Calculated properties

Compound, Symmetry, Case, Method, Remark, Highest zone-center phonon frequency [cm⁻¹], experimental value
Gd2O2Se, P-3m1, +1.5% uniaxial strain along [0001], DFT (PBEsol), without LO-TO splitting, 422, -
SnGe3, P-3m1, "+1.6% biaxial strain in the (0001) plane, other dimensions held", GFN1-xTB (tight binding), without LO-TO splitting, 228, -
MgCd2STe2, "Imm2, #44", under biaxial strain of +1% in the (100) plane, DFT (PBE), without LO-TO splitting, 287, -
Cd3Zn3STe5, "P3m1, #156", -, PET-OMat-S+D3(BJ) (machine-learned potential), without LO-TO splitting, 277, -
titanium carbide, "Fm-3m, #225", lattice fixed to that of HfC, MACE-MPA-0 (machine-learned potential), without LO-TO splitting, 157, -
KZn4PO3, P-6m2, -, MACE-MPA-0 (machine-learned potential), without LO-TO splitting, 543, -
ReO3-type tungsten(VI) oxide, -, under biaxial strain of +0.5% in the (001) plane, PET-OMat-S (machine-learned potential), without LO-TO splitting, 618, -
Hf4VCN4, "R3m, #160", -, SevenNet-l3i5 (machine-learned potential), without LO-TO splitting, 618, -
L11 NiCu, R-3m, at 4.5 GPa, DFT (PBEsol), without LO-TO splitting, 312, -
rock-salt CsCl, Fm-3m, -, r2SCAN+D3(BJ), without LO-TO splitting, 107, "CsCl (Pm-3m): highest zone-centre phonon = 101 cm⁻¹ (film, far-infrared transmission)"
cassiterite (tin dioxide), -, "[001] axis strained by +1.5%, remaining dimensions unchanged", revPBE, without LO-TO splitting, 660, unstrained SnO2 (P42/mnm): highest zone-centre phonon = 781 cm⁻¹ (Raman)
CuAlSSe, "R3m, #160", -, DFT (LDA), without LO-TO splitting, 530, -